First-principles data

Formula & Symmetry & System & Method & Remark & Result & observed \\
\hline
Ti3CN2 & P4/nmm & (100) surface, 9.0 Å film & MS1 & - & electron work function 3.19 eV & - \\
Cs3 Se2 Te2 (110) surface & P$\bar{1}$ & film thickness 4.4 Å & PBEsol & - & average nearest-neighbour interatomic distance 2.968 Å; z$_{max}$ − z$_{min}$ of the slab's atomic positions 2.249 Å; minimum atomic pair distance r$_{min}$ 2.345 Å & - \\
Nb2W & I4/mmm & (001) surface, 19.4 Å film & SG4 & - & E$_{surf}$ 2.87 J m-2 & - \\
S2 Se4 Sn2 Ti1 & C2/m & - & r2SCAN+D3(BJ) & - & a 13.65 Å; cell parameter along the b axis 3.680 Å; cell parameter along the c axis 8.932 Å; crystal density 5.114 g/cm^3; average nearest-neighbour interatomic distance 2.579 Å; conventional unit-cell parameter β 105.6 deg & - \\
In1 Si1 Te3 & P$\bar{3}$1m & Bi-for-Si substitution (Bi$_{\mathrm{Si}}$), with 25% bismuth & rVV10 & doubtful: the moment doesn't fit the electron count, so bands are partly filled on this k-mesh & computed E$_{gap}$ (HOMO-LUMO) 0.000 eV & - \\
Al1 Ga1 Hf1 (100) surface & P4/nmm & film thickness 5.8 Å & HSE06 & doubtful & N(E) within ~0.2 eV of E$_F$ 0.555 states/eV per atom & - \\
chalcopyrite AgGaS2 & I-42d & In substituting for Ga, 1 in 8 & RS-DDH & - & computed largest gap near E$_F$ 2.205 eV; computed E$_{gap}$ (HOMO-LUMO) 2.205 eV & undoped AgGaS2 (I-42d): band gap = 2.73 eV \\
Ba2La2ZnW2O12 & R-3 & neutral La interstitial, 38-atom cell & PBEsol & - & computed largest gap near E$_F$ 2.135 eV; computed E$_{gap}$ (HOMO-LUMO) 0.165 eV & undoped Ba2La2ZnW2O12 (R-3): band gap = 3.75 eV (powder, diffuse reflectance) \\
Ag1 Au1 Mn1 (110) surface & I4mm & film thickness 7.1 Å & HSEsol & - & computed VBM–CBM gap 0.00 eV & - \\
Nb2 Pt1 V1 & P4$_2$/mmc & Zr-for-vanadium substitution (Zr$_{\mathrm{V}}$), substituted fraction x = 1/8 & PBEsol & doubtful: the cells may be in different spin or electronic states, so their differences needn't come from the stated change & net spin magnetic moment per cell 0.571 μB & - \\
Ge1 Mo1 O4 & I4$_1$md & - & MS1 & doubtful: it includes the strain energy of another functional's geometry & formation enthalpy -1.77 eV/atom & - \\
K3 O4 Pt2 & Cmcm & - & r2SCAN & - & a 6.052 Å; cell parameter along the b axis 9.231 Å; cell parameter along the c axis 11.62 Å & a = 6.15, b = 9.26, c = 11.51 Å (diffraction, on the paper's own axes) \\
Mg2 O3 Sr1 (010) surface & Immm & film thickness 4.1 Å & HSE06 & - & electron affinity (EA) 1.47 eV & - \\
Au1 Cu4 Pd5 & Amm2 & - & HSE06 & - & formation enthalpy -0.19 eV/atom & - \\
Al1 Mn1 Pt1 (11$\bar{2}$0) surface & P6$_3$/mmc & film thickness 6.4 Å & PBEsol+DMFT & - & largest long-lived d-shell local moment in the paramagnetic state 3.711 μB; largest unscreened (instantaneous) d-shell local moment 3.825 μB & - \\
Ba3 N2 O1 Zn1 & P4/mmm & P-for-N substitution (P$_{\mathrm{N}}$), substituted fraction x = 1/8 & LAK & doubtful: it includes the strain energy of another functional's geometry & substitution energy -0.48 eV & - \\
Al1 Ga5 Sb6 & Pmm2 & Pb-for-Al substitution (Pb$_{\mathrm{Al}}$), substituted fraction x = 1/4 & HSE06 & - & computed largest gap near E$_F$ 0.596 eV; computed E$_{gap}$ (HOMO-LUMO) 0.000 eV & - \\
As1 Be2 P1 Sr1 (100) surface & I4mm & film thickness 5.6 Å & HSE03 & doubtful: the cells may differ in a second way, such as a distortion that only some of them made, so their differences needn't come from the stated change & VBM depth below vacuum 3.99 eV & - \\
Cd1 Mg4 O6 Zn1 & Cm & - & MACE-MPA-0+D3(BJ) (machine-learned potential) & - & aggregate shear-wave velocity V$_S$ 3.037 km s⁻¹; Debye temperature Θ$_D$ from the average sound velocity 437.6 K & - \\
PdAuAg & C2 & (100) surface, 9.2 Å film & optB88-vdW & doubtful & N(E) within ~0.2 eV of E$_F$ 0.381 states/eV per atom & - \\
Hf1 Sb1 Ti2 (001) surface & Cmcm & film thickness 3.9 Å & MS-PBEl & - & N(E) within ~0.2 eV of E$_F$ 1.661 states/eV per atom & - \\
Ir1 O1 Ti3 (110) surface & Cmcm & film thickness 11.4 Å & r2SCAN & doubtful: the cells may differ in a second way, such as a distortion that only some of them made, so their differences needn't come from the stated change & electron work function 3.50 eV & - \\
ordered CdS$_{0.5}$Te$_{0.5}$ & P3m1 & - & TASK & - & computed largest gap near E$_F$ 1.337 eV; computed E$_{gap}$ (HOMO-LUMO) 1.337 eV & - \\
Fe1 N1 S1 & Pmn2$_1$ & - & HSE03 & - & N(E) within ~0.4 eV of E$_F$ 0.030 states/eV per atom; spin polarisation in the vicinity of the Fermi level -68.03 %; maximum atom-resolved spin moment 1.004 μB & - \\